First-principles data

TaNbWMo (space group No. 216), uniaxial strain ∥ [001]: +0.75% | DFT (r2SCAN) | density: 13.70 g/cm³ | mean distance to the nearest neighbour: 2.794 Å | shortest distance from Ta to its first shell of neighbours: 2.794 Å | longest distance from Ta to its first shell of neighbours: 2.794 Å | mean transverse strain: -0.240 % [experimental value: unstrained TaNbWMo (bcc, Im-3m): density = 13.7 g/cm³]
SrCd2As2 (space group No. 164) | DFT-PBEsol | shear modulus (Hill average): 31.06 GPa | Young's modulus (Hill average): 78.08 GPa | elastic constant C11: 106.5 GPa | elastic constant C12: 35.04 GPa | elastic constant C13: 29.37 GPa
SnS2O8 (space group No. 12) | r2SCAN+rVV10 | formation energy: -1.4 eV/atom [experimental value: SnS2O8 (phase not stated): formation enthalpy = -393.4 kcal/mol (single crystal, 298 K)]
PtAgCuAl (space group No. 47), +2.25% [010]/[100] shear strain | PET-OMat-S (machine-learned potential) | energy relative to the unstrained cell: 1.962 meV/atom | shear stress: 1.878 GPa
Cd2Al2SiGeO8F2 (space group C2), -2.4% uniaxial strain along [010], other dimensions held | hybrid DFT (HSE06) | mean distance to the nearest neighbour: 1.796 Å | shortest distance from Al to its first shell of neighbours: 1.829 Å | longest distance from Al to its first shell of neighbours: 1.881 Å
RuS2 (space group P63/mmc) | DFT (LDA) | density of states within about 0.2 eV of the Fermi level: 0.965 states/eV per atom
La2Ir4GeSi3 (space group No. 115), -3.6% (001) biaxial strain | DFT (r2SCAN) | density of states within about 0.2 eV of the Fermi level: 0.548 states/eV per atom | energy relative to the unstrained cell: 41.88 meV/atom | mean in-plane stress, positive in tension: -10.59 GPa
SrAu4In2 (space group No. 139) | PET-MAD-S 1.6 (machine-learned potential) | elastic constant C44: 5.98 GPa | Poisson's ratio (Hill average): 0.409 | longitudinal speed of sound in a polycrystal: 2.760 km/s | transverse speed of sound in a polycrystal: 1.085 km/s | elastic Debye temperature: 131.5 K
InB3N3Sb (space group P3m1) | r2SCAN+rVV10 | formation energy: -0.5 eV/atom
La2Ni3MnSi4 (space group P-4m2) | PET-OMat-S (machine-learned potential) (remark: without LO-TO splitting) | highest zone-center phonon: 338 cm-1
sulfur (S) (space group No. 2), pressurized to 1 GPa | r2SCAN+D3(BJ) | volume: 24 Å³/atom [experimental value: S (Fddd) at ambient pressure: volume = 25.78 Å³/atom (diffraction)]
ScV2 (space group P6/mmm), +1% biaxial strain in the (0001) plane | hybrid DFT (HSE06) | calculated band gap: 0.0 eV
half-Heusler ErNiSb | DFT-PBEsol | volume: 20 Å³/atom [experimental value: volume = 20.55 Å³/atom (diffraction)]
Rb2K2MgP2 (space group No. 166) | DFT (r2SCAN) | lowest optical phonon at the zone centre (negative if imaginary): 43.29 cm⁻¹
CdSc4P4Se (space group No. 160) | PET-MAD-S 1.6 (machine-learned potential) | lowest optical phonon at the zone centre (negative if imaginary): 30.88 cm⁻¹
Ti2Ta3Si4 (space group No. 14), same cell size and shape as Hf2Ta3Si4 | GAM | calculated band gap: 0.0 eV
Nb5Re2 (space group No. 166) | DFT (r2SCAN) | volume: 17 Å³/atom
ZrTa4Mo (space group No. 38), -3% (010) biaxial strain | DFT (r2SCAN) | lattice constant a: 4.603 Å | lattice constant b: 3.415 Å | lattice constant c: 13.63 Å | density: 14.12 g/cm³ | mean distance to the nearest neighbour: 2.782 Å | shortest distance from Ta to its first shell of neighbours: 2.754 Å
Ag2Cr3NbS8 (space group No. 166), parallel (FM) spin order | DFT (r2SCAN) | magnetic moment: 0.6 μB/atom
YPd4Cu2In (space group No. 166) | DFT (LDA) (remark: doubtful: it includes the strain energy of another functional's geometry) | formation energy: -0.5 eV/atom
Cd5HgS5Te (space group No. 156) | DFT-PBEsol | bulk modulus: 56 GPa
oP10-iron tetraboride | hybrid DFT (HSE06) | density of states within about 0.2 eV of the Fermi level: 0.191 states/eV per atom
α-carbon tetrafluoride | HSE06+D3 | shortest distance from C to its first shell of neighbours: 1.325 Å | longest distance from C to its first shell of neighbours: 1.326 Å
AuLi2 (space group Pnma) | hybrid DFT (HSE06) | calculated band gap: 0.0 eV